When Ca2AsBr in P-6m2 is calculated with optB88-vdW, the lowest optical-branch frequency at the BZ center (negative for an imaginary mode) is 73.32 cm-1. Experiment gives Nb3Al (Pm-3n) a formation enthalpy of -77 kJ/mol (powder, 298 K, Knudsen effusion vapour pressure). We ran PET-OMat-S (machine-learned potential) on Cr3Si-type triniobium aluminide and found that its enthalpy of formation is -0.18 eV/atom. Experiment gives CoFe (Pm-3m) a volume of 11.66 Å³/atom (diffraction). When CsCl-type CoFe is calculated with DFT (PBEsol), the cell volume per atom is 11.1 Å³/atom. When hexagonal Re1 Te4 Ti1 in P-6m2 is calculated with DFT (r2SCAN) (remark: doubtful: it includes the strain energy of another functional's geometry), the enthalpy of formation is -0.29 eV/atom. When rhombohedral Pt1 Rh1 in R-3m (-4.5% biaxial strain in the (10-10) plane, other dimensions held) is calculated with SevenNet-l3i5 (machine-learned potential), the strain energy is 135.2 meV atom⁻¹ and the mean biaxial stress (tension positive) is -36.95 GPa. When orthorhombic Al2 In1 N3 in Cmc2₁ (+1.5% biaxial strain in the (001) plane) is calculated with DFT (PBE), the computed smallest valence-to-conduction band gap at the same k-point is 1.965 eV. We ran DFT (PBEsol) on tetragonal Ag1 Fe2 In1 Te4 in I-42m and found that its cell volume per atom is 28.8 Å³/atom. When cubic Al1 Ba1 Cu1 H6 in F-43m is calculated with DFT (PBE), the enthalpy of formation is -0.11 eV/atom. When half-Heusler LiMgP (+0.5% uniaxial strain along [110]) is calculated with DFT (PBEsol), the lowest optical-branch frequency at the BZ center (negative for an imaginary mode) is 303.6 cm-1, the relative permittivity ε_r (electronic contribution, averaged over directions) is 7.024 and the mean long-wavelength refractive index is 2.650. When tetragonal Nb1 O8 Sc1 Si2 in I-4m2 (-3.6% biaxial strain in the (110) plane, other dimensions held) is calculated with DFT (r2SCAN), the electron effective mass is 1.74 mₑ. When monoclinic Hf1 O8 Ti2 W1 in Pm (+0.5% biaxial strain in the (001) plane) is calculated with vdW-DF-C09, the strain energy is 0.450 meV atom⁻¹ and the mean biaxial stress (tension positive) is 1.235 GPa. We ran DFT (PBEsol) on Nb2ZrTiO8 in Pmm2 and found that its enthalpy of formation is -2.88 eV/atom. When orthorhombic Ni1 Ru2 in Cmme (on the lattice of Fe2Ni) is calculated with DFT (PBEsol), the mean nearest-neighbor separation is 2.334 Å and the average distance from the Ru site to its first coordination shell is 2.544 Å. We ran PBE+D3 on hexagonal B1 Ga1 N1 P1 in P-6m2 and found that its enthalpy of formation is -0.13 eV/atom. When orthorhombic C1 Mn1 Nb1 in Pnc2 (+1.2% uniaxial strain along [001]) is calculated with DFT (PBEsol), the net magnetic moment μ is 0.49 Bohr magnetons per atom. We ran WC on hexagonal Mo1 N2 Zr1 in P-6m2 (at 10 GPa) and found that its electronic DOS in a window of about ±0.2 eV centered on the Fermi energy is 0.523 states/eV per atom and its Fermi velocity averaged over the Fermi surface is 2.794 10⁵ m/s.